Calculated properties

compound & space group & system & method & remark & result & lab value \\
\hline
β-BeO & - & - & PBEsol & - & average volume per atom 7.1 Å³/atom & volume = 6.97 Å³/atom (diffraction) \\
wurtzite GaN & P6$_3$mc & - & AM05 & - & average volume per atom 11.3 Å³/atom & volume = 11.52 Å³/atom (diffraction) \\
w-BN & P63mc & - & HSE06@PBE & - & calculated smallest direct gap 9.927 eV & BN (hexagonal (h-BN), P63/mmc): smallest direct gap = 6.45 eV (film, doped, 300 K, photocurrent excitation spectroscopy) \\
cubic LuRu & Pm$\bar{3}$m & - & vdW-DF & - & DOS near E$_F$ (about ±0.4 eV) 0.932 states/eV per atom & - \\
tetragonal InGaN$_2$ & P$\bar{4}$m2 & -2% (110) biaxial strain & PBEsol & - & shear modulus (VRH average) 71.52 GPa; aggregate Young's modulus Y (VRH) 188.2 GPa; E$_{strain}$ 6.653 meV/atom; average in-plane stress (tensile positive) -4.037 GPa; isotropic Poisson ratio (VRH) 0.316 & - \\
hexagonal AuCd & P6$_3$/mmc & - & RPBE & - & DOS near E$_F$ (about ±0.2 eV) 0.249 states/eV per atom; avg. Fermi velocity v$_F$ 11.61 10⁵ m/s & - \\
tetragonal TaW & P4/nmm & superlattice with 4/4 periodicity & LDA & - & calculated band-gap energy 0.00 eV & - \\
Ti2RuAl & P4/mmm & - & r2SCAN & - & average volume per atom 15.1 Å³/atom & - \\
InBN2 & P-4m2 & +1% biaxial strain in the (110) plane & PBEsol & - & average volume per atom 10.0 Å³/atom & - \\
NaH & Fm-3m & - & PBE & - & direction-averaged hole mass m$_h$ (harmonic mean) 1.482 m0; shear modulus (VRH average) 19.27 GPa; aggregate Young's modulus Y (VRH) 45.28 GPa; elastic constant C$_{11}$ 43.76 GPa; elastic constant C$_{12}$ 12.93 GPa & - \\
ScInN2 & P4/mmm & - & PBEsol & - & min. optical phonon freq. at Γ (imag. as negative) 151.0 cm^-1 & - \\
trigonal AlBNP & P3m1 & +1.6% (0001) biaxial strain & PW91 & - & average volume per atom 12.1 Å³/atom & - \\
trigonal BaAlSiH & P3m1 & - & PET-OMAD-S (machine-learned potential) & without LO-TO splitting & highest Γ-point phonon frequency 1212 cm^-1 & - \\
trigonal MgCdSe$_2$ & P3m1 & - & PET-MAD-S 1.6 (machine-learned potential) & - & average volume per atom 27.5 Å³/atom & - \\
NaInSe2 & R-3m & - & r2SCAN+D3(BJ) & - & calculated smallest direct gap 1.777 eV & - \\
InAl3P4 & R3m & - & PBEsol & - & v$_t$ (polycrystal) 3.679 km s⁻¹; Debye temperature from elastic wave velocities 438.1 K & - \\
tetragonal ScGaAlN$_3$ & I4mm & - & PBEsol & - & bulk modulus K 223 GPa & - \\
cubic CsAu & Pm$\bar{3}$m & +1% (001) biaxial strain & HSE06 & - & calculated smallest direct gap 1.537 eV & - \\
cubic SrPb$_3$F$_8$ & Pm$\bar{3}$m & - & PBEsol & - & birefringence (n$_e$ − n$_o$) 0.000 & - \\
NaGe3 & Pm-3m & - & PET-OMAD-S (machine-learned potential) & - & formation energy from the elements 0.09 eV per atom & - \\
tetragonal NbWGe$_4$ & P4/mmm & - & r2SCAN & - & formation energy from the elements -0.07 eV per atom & - \\
KTaO3 & Pm-3m & at 6 GPa & PET-OMAD-S (machine-learned potential) & - & bulk modulus K 218 GPa & KTaO3 (cubic perovskite, Pm-3m) at ambient pressure: bulk modulus = 235 GPa (adiabatic) \\
LiZnP & F-43m & -1.5% uniaxial strain along [001] & PBE0 & - & calculated smallest direct gap 3.113 eV & - \\
rhombohedral AlBP$_2$ & R3m & - & PBE0@PBE & - & calculated band-gap energy 1.80 eV & - \\